At the DFT (r2SCAN) level, marcasite-type osmium ditelluride shows an E_f of -0.15 eV atom⁻¹.

At the DFT (r2SCAN) level, Sc4Nb2C3O3 [P-3m1] shows a G of 145 GPa and an E-modulus of 354 GPa.

According to r²SCAN+rVV10, YAl(BO3)2 [Ibam] has an average volume per atom of 10.7 Å³ per atom.

According to DFT (r2SCAN), Ba₅Tc₆O₁₈ [P6̄m2] has a G of 73 GPa and an E-modulus of 188 GPa.

According to DFT (r2SCAN), NbVMn6 [P4/mmm] has a G of 63 GPa and an E-modulus of 153 GPa.

At the r²SCAN+U level, BiZnFe11O19 [P63mc] shows a total magnetic moment per atom of 0.78 Bohr magnetons per atom.

According to DFT (r2SCAN), black dioptase (CuSiO3) [R-3] has a calculated bandgap energy of 1.84 eV. In experiments on it, the band gap is 3.52 eV (dehydrated dioptase, powder, 300 K, UV-VIS reflectance).

According to r²SCAN+U, La₂CuFeO₆ [R3̄] has an average volume per atom of 11.8 Å³ per atom.

At the the RPA on the bulk modulus (on r²SCAN's orbitals) level, B2 MgAu shows a B_RPA of 94 GPa.

According to DFT (r2SCAN), NiPd₅ [P3̄m1] has a crystal density of 11.36 g cm⁻³, a signed distance to the hull of all other phases (positive above) of 8 meV atom⁻¹, a crystal binding energy relative to isolated atoms of 4.20 eV atom⁻¹ and a N(E_F) of 0.98 per eV per atom.

At the DFT (r2SCAN) level, NbO₂F (niobium dioxyfluoride) [Cmcm] shows a crystal density of 3.43 g cm⁻³, a signed distance to the hull of all other phases (positive above) of 125 meV atom⁻¹ and a crystal binding energy relative to isolated atoms of 6.22 eV atom⁻¹. Experimentally, NbO2F (Pm-3m) has a density of 4 g/cm³.

At the DFT (r2SCAN) level, NaFe₃Ni₄Sb₄ [P4̄3m] shows a maximum local magnetic moment of 3.35 μ_B, a saturation magnetization of 0.70 T, a spin polarization ratio at the Fermi energy (absolute value) of 21 % and an energy advantage of parallel spin alignment over the best alternative arrangement of 13 meV per magnetic atom.

According to r²SCAN+rVV10, SrNbSe₃ [Pnma] has a total magnetic moment per atom of 0.00 Bohr magnetons per atom.

At the DFT (r2SCAN) level, W4MnSi2 [I4/mcm] shows an average volume per atom of 14.1 Å³ per atom.

According to DFT (r2SCAN), the (100) surface of Ti4Ni3Sn4 [P-43m] (another cut, no spin) has a surface energy γ of 1.39 J m-2.

According to DFT (r2SCAN), Au₂Al [Pnma] has an average volume per atom of 16.5 Å³ per atom.

According to r²SCAN+U, Ti₂RuO₅ [C2/c] has a crystal density of 5.41 g cm⁻³ and a signed distance to the hull of all other phases (positive above) of 111 meV atom⁻¹.

According to LAK, orthorhombic barium disilicide has a calculated min. direct gap of 1.41 eV and a bandgap calculated with spin–orbit coupling (SOC) of 1.31 eV. In experiments on it, the band gap is 1.3 eV (orthorhombic, BaSi2 type, 300 K, indirect; one of two listed values). In experiments on BaSi2 (Pnma), the smallest direct gap is 1.39 eV (film, 500 nm, 295 K, direct absorption edge from photocurrent spectrum).

At the DFT (r2SCAN) level, Ni12Be5AlSi6 [P3] shows an average volume per atom of 10.3 Å³ per atom.

According to DFT (r2SCAN), ThCo₂ (101) [I4₁/amd] has a work function of 3.04 eV.

According to r²SCAN+rVV10, BaSe₂S (111) [Cmm2] has a surface energy γ of 0.50 J m-2.

At the r²SCAN+rVV10 level, AgMoPO₄F₂ [I4̄] shows an E_f of -2.12 eV atom⁻¹.

At the DFT (r2SCAN) level, LiSi₂O₃N (010) [Pc] shows a surface energy γ of 1.99 J m-2.

At the DFT (r2SCAN) level, RhIn3 [P42/mnm] shows a G of 49 GPa and an E-modulus of 125 GPa.